a learned potential, harmonic, on a structure that the potential relaxed and DFT didn't run on VMnKO4 (R-3, #148) finished: minimum optical mode frequency at Γ from a machine-learning force field (MLFF, imaginary modes negative) = 93 cm-1, highest Γ-point phonon frequency without LO-TO splitting (machine-learning potential) = 935 cm-1, lowest vibrational wavenumber among modes that double the unit cell (machine-learned force field, negative when imaginary) = 28 cm-1, wavenumber of the largest imaginary mode from a machine-learned force field (written as negative, 0 if absent) = 0 cm-1, upper limit of the phonon spectrum predicted by an ML potential = 939 cm-1, average phonon frequency from a machine-learning interatomic potential = 341 cm-1
a learned potential, harmonic, on a structure that the potential relaxed and DFT didn't run on Cs4Pt (P21/m) finished: minimum optical mode frequency at Γ from a machine-learning force field (MLFF, imaginary modes negative) = 12 cm-1, highest Γ-point phonon frequency without LO-TO splitting (machine-learning potential) = 190 cm-1, lowest vibrational wavenumber among modes that double the unit cell (machine-learned force field, negative when imaginary) = 5 cm-1, wavenumber of the largest imaginary mode from a machine-learned force field (written as negative, 0 if absent) = 0 cm-1, upper limit of the phonon spectrum predicted by an ML potential = 190 cm-1, average phonon frequency from a machine-learning interatomic potential = 45 cm-1
a learned potential, harmonic, on a structure that the potential relaxed and DFT didn't run on Sn2Ag6Nb5Mg2Li5 (P4/mmm, #123) finished: minimum optical mode frequency at Γ from a machine-learning force field (MLFF, imaginary modes negative) = 22 cm-1, highest Γ-point phonon frequency without LO-TO splitting (machine-learning potential) = 369 cm-1, lowest vibrational wavenumber among modes that double the unit cell (machine-learned force field, negative when imaginary) = -15 cm-1, wavenumber of the largest imaginary mode from a machine-learned force field (written as negative, 0 if absent) = -15 cm-1, upper limit of the phonon spectrum predicted by an ML potential = 379 cm-1
a learned potential, harmonic, on a structure that the potential relaxed and DFT didn't run on ZnO3H4 (P1) finished: minimum optical mode frequency at Γ from a machine-learning force field (MLFF, imaginary modes negative) = 82 cm-1, highest Γ-point phonon frequency without LO-TO splitting (machine-learning potential) = 3729 cm-1, lowest vibrational wavenumber among modes that double the unit cell (machine-learned force field, negative when imaginary) = 33 cm-1, upper limit of the phonon spectrum predicted by an ML potential = 3734 cm-1, average phonon frequency from a machine-learning interatomic potential = 1042 cm-1, upper-to-lower edge frequency ratio of the lowest phonon band gap (machine-learning potential, 1 if no gap) = 1.09
a learned potential, harmonic, on a structure that the potential relaxed and DFT didn't run on La4CON2 (I4/mmm) finished: minimum optical mode frequency at Γ from a machine-learning force field (MLFF, imaginary modes negative) = -19 cm-1, highest Γ-point phonon frequency without LO-TO splitting (machine-learning potential) = 1401 cm-1, lowest vibrational wavenumber among modes that double the unit cell (machine-learned force field, negative when imaginary) = -32 cm-1, wavenumber of the largest imaginary mode from a machine-learned force field (written as negative, 0 if absent) = -32 cm-1, upper limit of the phonon spectrum predicted by an ML potential = 1404 cm-1
a learned potential, harmonic, on a structure that the potential relaxed and DFT didn't run on Co3SnGe2 (P6/mmm) finished: minimum optical mode frequency at Γ from a machine-learning force field (MLFF, imaginary modes negative) = 97 cm-1, highest Γ-point phonon frequency without LO-TO splitting (machine-learning potential) = 327 cm-1, lowest vibrational wavenumber among modes that double the unit cell (machine-learned force field, negative when imaginary) = 78 cm-1, wavenumber of the largest imaginary mode from a machine-learned force field (written as negative, 0 if absent) = 0 cm-1, upper limit of the phonon spectrum predicted by an ML potential = 359 cm-1, average phonon frequency from a machine-learning interatomic potential = 189 cm-1
a learned potential, harmonic, on a structure that the potential relaxed and DFT didn't run on NbTa2YLa2O12 (C2/c, #15) finished: minimum optical mode frequency at Γ from a machine-learning force field (MLFF, imaginary modes negative) = 82 cm-1, highest Γ-point phonon frequency without LO-TO splitting (machine-learning potential) = 817 cm-1, lowest vibrational wavenumber among modes that double the unit cell (machine-learned force field, negative when imaginary) = 45 cm-1, wavenumber of the largest imaginary mode from a machine-learned force field (written as negative, 0 if absent) = 0 cm-1, upper limit of the phonon spectrum predicted by an ML potential = 869 cm-1, average phonon frequency from a machine-learning interatomic potential = 359 cm-1
a learned potential, harmonic, on a structure that the potential relaxed and DFT didn't run on ScGa3O6 (Pna21) finished: minimum optical mode frequency at Γ from a machine-learning force field (MLFF, imaginary modes negative) = 99 cm-1, highest Γ-point phonon frequency without LO-TO splitting (machine-learning potential) = 806 cm-1, lowest vibrational wavenumber among modes that double the unit cell (machine-learned force field, negative when imaginary) = 63 cm-1, wavenumber of the largest imaginary mode from a machine-learned force field (written as negative, 0 if absent) = 0 cm-1, upper limit of the phonon spectrum predicted by an ML potential = 813 cm-1, average phonon frequency from a machine-learning interatomic potential = 395 cm-1
a learned potential, harmonic, on a structure that the potential relaxed and DFT didn't run on NiCa2LiN2 (Pmmm, #47) finished: minimum optical mode frequency at Γ from a machine-learning force field (MLFF, imaginary modes negative) = 56 cm-1, highest Γ-point phonon frequency without LO-TO splitting (machine-learning potential) = 932 cm-1, lowest vibrational wavenumber among modes that double the unit cell (machine-learned force field, negative when imaginary) = 26 cm-1, wavenumber of the largest imaginary mode from a machine-learned force field (written as negative, 0 if absent) = 0 cm-1, upper limit of the phonon spectrum predicted by an ML potential = 932 cm-1, average phonon frequency from a machine-learning interatomic potential = 330 cm-1
a learned potential, harmonic, on a structure that the potential relaxed and DFT didn't run on AlK3F6 (R-3, #148) finished: minimum optical mode frequency at Γ from a machine-learning force field (MLFF, imaginary modes negative) = 44 cm-1, highest Γ-point phonon frequency without LO-TO splitting (machine-learning potential) = 586 cm-1, lowest vibrational wavenumber among modes that double the unit cell (machine-learned force field, negative when imaginary) = -30 cm-1, wavenumber of the largest imaginary mode from a machine-learned force field (written as negative, 0 if absent) = -30 cm-1, upper limit of the phonon spectrum predicted by an ML potential = 658 cm-1
a learned potential, harmonic, on a structure that the potential relaxed and DFT didn't run on Zr3La4GeO14 (R-3m, #166) finished: minimum optical mode frequency at Γ from a machine-learning force field (MLFF, imaginary modes negative) = -30 cm-1, highest Γ-point phonon frequency without LO-TO splitting (machine-learning potential) = 745 cm-1, lowest vibrational wavenumber among modes that double the unit cell (machine-learned force field, negative when imaginary) = -26 cm-1, wavenumber of the largest imaginary mode from a machine-learned force field (written as negative, 0 if absent) = -30 cm-1, upper limit of the phonon spectrum predicted by an ML potential = 758 cm-1
a learned potential, harmonic, on a structure that the potential relaxed and DFT didn't run on Zr3Al2 (P4/mbm) finished: minimum optical mode frequency at Γ from a machine-learning force field (MLFF, imaginary modes negative) = 101 cm-1, highest Γ-point phonon frequency without LO-TO splitting (machine-learning potential) = 396 cm-1, lowest vibrational wavenumber among modes that double the unit cell (machine-learned force field, negative when imaginary) = -62 cm-1, wavenumber of the largest imaginary mode from a machine-learned force field (written as negative, 0 if absent) = -62 cm-1, upper limit of the phonon spectrum predicted by an ML potential = 396 cm-1
a learned potential, harmonic, on a structure that the potential relaxed and DFT didn't run on NF3 (I-43m, #217) finished: minimum optical mode frequency at Γ from a machine-learning force field (MLFF, imaginary modes negative) = -48 cm-1, highest Γ-point phonon frequency without LO-TO splitting (machine-learning potential) = 1057 cm-1, lowest vibrational wavenumber among modes that double the unit cell (machine-learned force field, negative when imaginary) = -42 cm-1, wavenumber of the largest imaginary mode from a machine-learned force field (written as negative, 0 if absent) = -48 cm-1, upper limit of the phonon spectrum predicted by an ML potential = 1064 cm-1
a learned potential, harmonic, on a structure that the potential relaxed and DFT didn't run on SnGe2N4 (R-3m, #166) finished: minimum optical mode frequency at Γ from a machine-learning force field (MLFF, imaginary modes negative) = 99 cm-1, highest Γ-point phonon frequency without LO-TO splitting (machine-learning potential) = 902 cm-1, lowest vibrational wavenumber among modes that double the unit cell (machine-learned force field, negative when imaginary) = 40 cm-1, wavenumber of the largest imaginary mode from a machine-learned force field (written as negative, 0 if absent) = 0 cm-1, upper limit of the phonon spectrum predicted by an ML potential = 904 cm-1, average phonon frequency from a machine-learning interatomic potential = 451 cm-1
a learned potential, harmonic, on a structure that the potential relaxed and DFT didn't run on Nb2Sr2O7 (Imma, #74) finished: minimum optical mode frequency at Γ from a machine-learning force field (MLFF, imaginary modes negative) = -134 cm-1, highest Γ-point phonon frequency without LO-TO splitting (machine-learning potential) = 876 cm-1, lowest vibrational wavenumber among modes that double the unit cell (machine-learned force field, negative when imaginary) = -117 cm-1, wavenumber of the largest imaginary mode from a machine-learned force field (written as negative, 0 if absent) = -134 cm-1, upper limit of the phonon spectrum predicted by an ML potential = 894 cm-1; vs experiment: Nb2Sr2O7 (Cmc21): highest zone-centre phonon = 864.9 cm⁻¹ (300 K, Raman scattering)